Formula & Space group & System & Method & Remark & Result & measured \\
\hline
hexagonal-diamond germanium & - & point defect O_i (q = 0), 36 atoms/cell & GGA-PBEsol & - & largest displacement of a host atom 0.442 Å & - \\
trigonal H2NiO2 & No. 164 & - & r2SCAN+rVV10 & - & hole effective mass (harmonic mean over directions) 1.282 m_e; maximum local spin moment 1.689 μB & ordered moment = 2 μB (beta, brucite type, powder, for Ni, neutron diffraction) \\
monoclinic WMoS2Se2 & No. 6 & - & DFT-LDA & - & hole effective mass (harmonic mean over directions) 0.755 m_e & - \\
trigonal MnFeNi intermetallic & No. 156 & (11-20)-oriented surface, 3.6 Å thick layer & GGA-PBEsol & doubtful & average nearest-neighbor distance ⟨d_NN⟩ 2.233 Å; distance between the top and bottom atomic planes of the slab 2.307 Å; minimum distance between any two atoms 2.119 Å & - \\
HfSiC2 & P3m1 & - & DFT-LDA & - & CBM effective mass 0.33 m_e & - \\
rock-salt scandium(III) nitride & - & - & GGA-PBE & - & volume per atom 11.5 Å^3/atom & volume = 11.46 Å³/atom (diffraction) \\
monoclinic zirconium tin molybdenum telluride (Zr2SnMoTe8) & No. 10 & - & MACE-MPA-0 (machine-learned potential) & not the ground state; doubtful: it includes the strain energy of another functional's geometry & E_f -0.49 eV atom⁻¹ & - \\
Ta2CN & Pmma & H substituting for N, 1 in 8 & MACE-MPA-0 (machine-learned potential) & - & ΔE_sub 2.37 eV & - \\